Simulation summary

We ran DFT-r2SCAN on SrB2PbO6 in R-3, #148 and found that its hole eff. mass (directional harmonic avg.) is 2.384 m_0.
When Ta2ReS4Se2 in P3m1, #156 is calculated with BEEF-vdW (remark: doubtful: the cell isn't fully relaxed), the V/N is 21.4 Å3/atom.
We ran SevenNet-0 (machine-learned potential) on VAu5Ag2 in I4/mmm, #139 and found that its bulk modulus B is 118 GPa.
When MgIrRhAl in F-43m, #216 (+2% biaxial strain parallel to (001)) is calculated with DFT-PBEsol, the near-Fermi-level density of states (DOS, window half-width ≈ 0.2 eV) is 0.277 states/eV per atom, the mean carrier speed at the Fermi energy is 8.929 10⁵ m/s, the ΔE vs. the undeformed cell is 11.32 meV atom⁻¹ and the ⟨σ_∥⟩ (tension positive) is 6.536 GPa.
When COSe in R3m, #160 (P = 2 GPa) is calculated with rVV10, the hole eff. mass (directional harmonic avg.) is 1.739 m_0.
We ran EAM (force field) on Ag8Ni in I4/mmm, #139 and found that its softest optical mode frequency at q = 0 (negative if unstable) is 85.41 cm-1.
When BeRuSi in I4mm, #107 is calculated with DFT-PBEsol, the formation energy per atom is -0.62 eV per atom.
When MoRuCo in P6_3/mmc, #194 (using the TaRuCo cell parameters) is calculated with DFT-PBEsol, the highest spin magnetic moment among all atomic sites is 0.000 μ_B.
When V2Re7 in P-3m1, #164 is calculated with optB88-vdW, the near-Fermi-level density of states (DOS, window half-width ≈ 0.2 eV) is 0.856 states/eV per atom.
When PbHfS3 in R3m is calculated with DFT-r2SCAN, the relative total energy (Pm-3m phase taken as zero) is -111.9 meV atom⁻¹.
In experiments on C15H15N3O2 (P-1), the volume is 9.46 Å³/atom (120 K, diffraction). We ran rVV10 on C15H15N3O2 in P-1, #2 and found that its V/N is 9.1 Å3/atom.
When MnRh2WO8 in P2/m, #10 is calculated with DFT-PBEsol (remark: doubtful: it relaxed to a cell whose proportions differ from the given one's by over 8%), the V/N is 10.3 Å3/atom.
When CdCu4In in F-43m, #216 is calculated with DFT-PBEsol, the V/N is 14.3 Å3/atom.
When Sr2Cu2MgO2Se2 in I4/mmm is calculated with GAM, the hole eff. mass (directional harmonic avg.) is 0.587 m_0.
As measured, unstrained Ca3WO6 (P21/c) has a band gap of 3.6 eV (powder, diffuse reflectance). When Ca3WO6 in P2_1/c, #14 (under uniaxial strain of +2.4% in the [100] direction) is calculated with LC-ωPBE, the calculated energy band gap is 10.21 eV.
As measured, AgGaGeSe4 (tetragonal) has a band gap of 2.27 eV. We ran vdW-DF-C09 on AgGaGeSe4 in I-4, #82 and found that its calculated energy band gap is 0.90 eV.
When Cs2InH5 in P4/mmm, #123 is calculated with DFT (LDA), the bulk modulus B is 20 GPa.
We ran PET-OMat-S (machine-learned potential) on MnNi5Pd2 in I4/mmm, #139 (remark: without LO-TO splitting) and found that its top zone-centre optical mode is 274 cm-1.
When RbAgC2 in P4/mmm, #123 is calculated with DFT-r2SCAN, the calculated smallest valence-to-conduction band gap at the same k-point is 2.923 eV.
When CIN in R3m, #160 is calculated with SevenNet-0+D3(BJ) (machine-learned potential), the Voigt–Reuss–Hill shear modulus is 6.12 GPa, the polycrystalline Young's modulus (Hill) is 16.00 GPa, the elastic stiffness c11 is 8.35 GPa, the elastic stiffness c12 is 5.43 GPa, the elastic stiffness c13 is 5.52 GPa and the elastic stiffness c33 is 137.4 GPa.
We ran PET-OMat-S (machine-learned potential) on Pb2Ge2SSe3 in Cmmm, #65 and found that its bulk modulus B is 51 GPa.
We ran OFR2 on V3Nb3Ge2Si in P-62m, #189 (ISPIN = 1) and found that its near-Fermi-level density of states (DOS, window half-width ≈ 0.4 eV) is 1.023 states/eV per atom.
We ran DFT-PBEsol on Ni3Al5 in C2/m (-1.5% biaxial strain in the (001) plane) and found that its near-Fermi-level density of states (DOS, window half-width ≈ 0.2 eV) is 0.345 states/eV per atom, its ΔE vs. the undeformed cell is 3.237 meV atom⁻¹ and its ⟨σ_∥⟩ (tension positive) is -2.489 GPa.
When PtPdIn4 in P4/mmm is calculated with PET-OMat-S (machine-learned potential), the softest optical mode frequency at q = 0 (negative if unstable) is 75.58 cm-1.
We ran DFT-HSE06 on Nb3Zr2W3 in Immm (+3.6% shear strain between [100] and [001]) and found that its near-Fermi-level density of states (DOS, window half-width ≈ 0.2 eV) is 0.779 states/eV per atom, its ΔE vs. the undeformed cell is 4.620 meV atom⁻¹ and its shear stress component is 2.225 GPa.
When EuMnAlIn2 in P4/mmm is calculated with optB86b-vdW+U, the V/N is 23.4 Å3/atom.
We ran PET-OMat-S (machine-learned potential) on CdSnAsP in Ama2, #40 (C2-type order, 58% pairs of dissimilar atoms) and found that its formation energy per atom is -0.10 eV per atom.
When KFeF6 in R-3, #148 (using the KOsF6 cell parameters) is calculated with DFT-HSE06 (remark: doubtful: the result may have an error that comes from the set-up or the analysis), the strong-absorption edge at α = 10 × 10⁴ cm⁻¹ is 3.998 eV, the R at 589 nm is 7.002 %, the refractive index n (λ = 589 nm) is 1.720, the extinction coefficient k at 589 nm is 0.000, the refractive index n (λ = 193 nm) is 1.672 and the extinction coefficient k at 193 nm is 0.500.
When Al3P2As in C2/m, #12 (C2/m atomic arrangement) is calculated with LAK, the near-Fermi-level density of states (DOS, window half-width ≈ 0.4 eV) is 0.267 states/eV per atom.
When Mn3Fe4Co in P2/m, #10 is calculated with DFT-r2SCAN (remark: doubtful), the magnetic moment per atom is 1.79 μ_B/atom.
When Mn2Hf3Si4 in C2/m, #12 (ε_biax = +2.25% in the (001) plane, all other strains zero) is calculated with DFT-r2SCAN (remark: doubtful), the ΔE vs. the undeformed cell is 18.82 meV atom⁻¹.
Experimentally, C5H6N2O5 (P-1) has a = 5.899, b = 6.929, c = 9.592 Å (single crystal, 298 K, single-crystal X-ray diffraction, on the paper's own axes). We ran r2SCAN+D3(BJ) on C5H6N2O5 in P-1 (+1.2% biaxial strain in the (001) plane) and found that its lattice parameter along the a axis is 5.867 Å, its length of lattice vector b is 6.706 Å, its cell parameter along the c axis is 9.337 Å, its ρ_calc is 1.768 g/cm³, its nearest-neighbor distance averaged over all atoms is 1.112 Å and its shortest C nearest-neighbour distance is 1.078 Å.